{"compound": "RbCdAs", "space_group": "Pnma", "method": "r²SCAN+rVV10", "mean atomic volume [Å3/atom]": 26.8}
{"compound": "tetragonal Ti-Cr-Al compound Ti20CrAl11", "space_group": "#123", "method": "DFT-r2SCAN", "mean atomic volume [Å3/atom]": 16.4}
{"compound": "monoclinic AlBO3", "space_group": "#14", "method": "DFT-r2SCAN", "mean atomic volume [Å3/atom]": 7.7, "lab value": "AlBO3 (R-3c): volume = 7.91 Å³/atom (diffraction)"}
{"compound": "monoclinic titanium iridium fluoride (TiIrF5)", "space_group": "#12", "method": "r²SCAN+U+rVV10", "mean atomic volume [Å3/atom]": 14.0}
{"compound": "monoclinic Ba-V-Ag compound BaVAg6", "space_group": "#11", "method": "DFT-r2SCAN", "mean atomic volume [Å3/atom]": 21.2}
{"compound": "monoclinic terbium zirconium vanadium oxide (TbZrVO6)", "space_group": "#15", "method": "DFT-r2SCAN", "mean atomic volume [Å3/atom]": 11.7}
{"compound": "PtGe3", "space_group": "R-3m", "method": "DFT-r2SCAN", "mean atomic volume [Å3/atom]": 20.3}
{"compound": "monoclinic platinum germanide (Pt3Ge5)", "space_group": "#6", "method": "DFT-r2SCAN", "mean atomic volume [Å3/atom]": 17.8}
{"compound": "hexagonal titanium manganese gallium silicide (Ti6Mn9Ga2Si)", "space_group": "#182", "method": "DFT-PBEsol", "mean atomic volume [Å3/atom]": 12.6}
{"compound": "triclinic Nd-Al-Bi compound NdAlBi2", "space_group": "#2", "method": "r²SCAN+rVV10", "mean atomic volume [Å3/atom]": 27.9}
{"compound": "orthorhombic yttrium silver nickel oxide (Y2AgNiO5)", "space_group": "#71", "method": "r²SCAN+U", "mean atomic volume [Å3/atom]": 13.6}
{"compound": "orthorhombic potassium thallium bromide (KTlBr4)", "space_group": "#52", "method": "r²SCAN+rVV10", "mean atomic volume [Å3/atom]": 35.0}
{"compound": "C42H22O2N6S8", "space_group": "P-1", "method": "rev-vdW-DF2", "mean atomic volume [Å3/atom]": 11.0}
{"compound": "SrFeAsO", "space_group": "I-4m2", "method": "DFT-r2SCAN", "mean atomic volume [Å3/atom]": 17.9}
{"compound": "monoclinic Mn4O5(OH)3", "space_group": "#8", "method": "r²SCAN+U", "mean atomic volume [Å3/atom]": 8.7}
{"compound": "orthorhombic barium ruthenium phosphide (Ba3Ru2P4)", "space_group": "#43", "method": "DFT-r2SCAN", "mean atomic volume [Å3/atom]": 26.6}
{"compound": "monoclinic yttrium silicide (Y5Si2)", "space_group": "#11", "method": "DFT-r2SCAN", "mean atomic volume [Å3/atom]": 28.2}
{"compound": "monoclinic lanthanum bismuth zinc oxide (LaBiZnO4)", "space_group": "#14", "system": "non-spin-polarized", "method": "r²SCAN+rVV10", "mean atomic volume [Å3/atom]": 15.5}
{"compound": "orthorhombic InOF", "space_group": "#59", "method": "r²SCAN+rVV10", "mean atomic volume [Å3/atom]": 12.7, "lab value": "InOF (Fddd): volume = 12.48 Å³/atom (diffraction)"}
{"compound": "NbGa3B2", "space_group": "Pm", "method": "DFT-r2SCAN", "mean atomic volume [Å3/atom]": 13.7}
{"compound": "orthorhombic lanthanum iron aluminum silicide (La2Fe4AlSi3)", "space_group": "#38", "system": "non-spin-polarized", "method": "DFT-r2SCAN", "mean atomic volume [Å3/atom]": 16.7}
{"compound": "triclinic TaSiO4", "space_group": "#1", "method": "DFT-r2SCAN", "mean atomic volume [Å3/atom]": 13.9}
{"compound": "triclinic BaAl2O3(TeO3)", "space_group": "#2", "method": "DFT-r2SCAN", "mean atomic volume [Å3/atom]": 14.3}
{"compound": "hexagonal Ta-Mn compound TaMn2", "space_group": "#194", "method": "DFT-r2SCAN", "mean atomic volume [Å3/atom]": 14.2, "lab value": "volume = 13.26 Å³/atom (diffraction)"}